Calculated properties

- GeSb2Te4 [I-4m2], at 3 GPa: DFT-PBEsol V/N 29.0 Å³/atom
- beta-Fe2PO5 [I41/amd], at 10 GPa: SevenNet-l3i5 (machine-learned potential) V/N 10.9 Å³/atom; vs expt.: Fe2PO5 (I41/amd) at ambient pressure: volume 11.08 Å³/atom (293 K, diffraction)